Calculated properties

PBEsol predicts that NbCoP in Pnma has a ρ of 8.15 g/cm^3 and a DOS at the Fermi level of 0.74 per eV per atom.
When GeS (Pnma) is measured, the smallest direct gap is 1.7 eV (single crystal, 20 K, photoreflectance). HSE06 predicts that orthorhombic GeS in Pnma has a computed direct band gap of 1.70 eV.
r2SCAN+rVV10 with independent particles and r2SCAN+rVV10's gap, where absorption reaches 1 per μm predicts that RbAu in Pm-3m (remark: by direct transitions alone, 1.39 eV above the indirect gap) has a photon energy at α = 1 × 10⁴ cm⁻¹ of 1.73 eV.
DD-RSH-CAM with spin-orbit coupling gives CaInBr3 in Cmcm a computed smallest vertical gap relative to the band gap E_g, both from DD-RSH-CAM of 0.28 eV.